Calculated properties

Formula, Symmetry, System, measured, Method, Mean atomic volume [A^3/atom]
Ti5NbC3N3, P3m1, -, -, MACE-MPA-0 (machine-learned potential), 10.0
monoclinic Tl₂PbSe₃, C2/m, -, -, PET-OMAD-S (machine-learned potential), 27.0
monoclinic Hf₂Ti₅N₇, C2/m, "C2/m chemical order, 48% hetero-pairs", -, PBE, 10.3
CaSnO3, R-3, -0.5% uniaxial strain along [0001], unstrained CaSnO3 (R-3): volume 13.29 Å³/atom (diffraction), rev-vdW-DF2, 13.7
monoclinic ordered Sn₀.₂₅Si₀.₇₅O₂, C2/m, -, -, PET-OMAD-S+D3(BJ) (machine-learned potential), 8.7
15R-SiC, R3m, -, SiC (P3m1): volume 10.35 Å³/atom (diffraction), RPBE, 10.6
orthorhombic Pb₂HfSnO₆, Pmm2, (001) in-plane biaxial strain of +3.6%, -, PBE, 15.3
tetragonal Mg₂CdHg₂Te₅, I4̄m2, -, -, LDA, 33.1
trigonal Ba₂ZrTiSe₆, P3̄m1, under 4.5 GPa pressure, -, PBEsol, 24.0
rhombohedral MoSTe, R3m, (0001) in-plane biaxial strain of +2.4%, -, vdW-DF-cx, 21.4
trigonal NbSSe, P3̄m1, "P3̄m1 chemical order, 15% hetero-pairs", -, PBE+D3(BJ), 19.8
cubic Co₃Ni, Pm3̄m, -, -, EAM (force field), 11.9
monoclinic NaVO₂, C2/m, (100) in-plane biaxial strain of +0.8%, -, PBEsol, 10.1
rhombohedral ZrSSe, R3m, -, -, PBE+D3(BJ), 22.8
antifluorite Na2Se, Fm-3m, -, volume 26.31 Å³/atom (diffraction), PBE+D3(BJ), 25.6
monoclinic ordered Mg₀.₇₅Zn₀.₂₅O, C2/m, "C2/m chemical order, 46% hetero-pairs", -, rigid-ion Morse (force field), 9.4
RuNiAl4, R-3m, -, -, SevenNet-l3i5 (machine-learned potential), 16.0
trigonal ordered Ga₀.₅Al₀.₅P, P3m1, under 0.5 GPa pressure, -, PBEsol, 20.1
HfSiO4, Cmmm, -, HfSiO4 (I41/amd): volume 10.73 Å³/atom (diffraction), PBE, 10.3
orthorhombic HfGeO₄, Pmn2₁, (001) in-plane biaxial strain of -0.8%, unstrained HfGeO4 (I41/a): volume 10.34 Å³/atom (diffraction), PET-MAD-S 1.6 (machine-learned potential), 17.7
GeSi3O8, Immm, +1.5% biaxial strain in the (001) plane, -, PBEsol, 8.5
hcp Re, P63/mmc, -, volume 14.71 Å³/atom (diffraction), PBE, 14.9
trigonal TaNbMoP₃, P3m1, (0001) in-plane biaxial strain of +2%, -, PBEsol, 15.4
tetragonal SrCaRuO₄, I4mm, -, -, MACE-MPA-0 (machine-learned potential), 13.4
HfZrN2, P4/mmm, -, -, LAK, 12.1
rhombohedral LaCuNCl, R3m, under 6 GPa pressure, -, PBE, 21.6
fluorite-type Al₂Cu, -, (001) in-plane biaxial strain of +3%, unstrained Al2Cu (I4/mcm): volume 14.96 Å³/atom (diffraction), PBEsol, 16.3
trigonal GaAlAsSb, P3m1, -, -, PBE+D3(BJ), 25.7
trigonal GaIn₂As₃, P3m1, -, -, PET-MAD-S 1.6 (machine-learned potential), 26.6
hexagonal TaZrRuN₃, P6̄, -, -, PET-OMat-S (machine-learned potential), 11.7
hexagonal TiReS₄, P6̄m2, -, -, PBE+D3(BJ), 17.6
AgGaSeTe, P4/mmm, -, -, MACE-MPA-0 (machine-learned potential), 23.5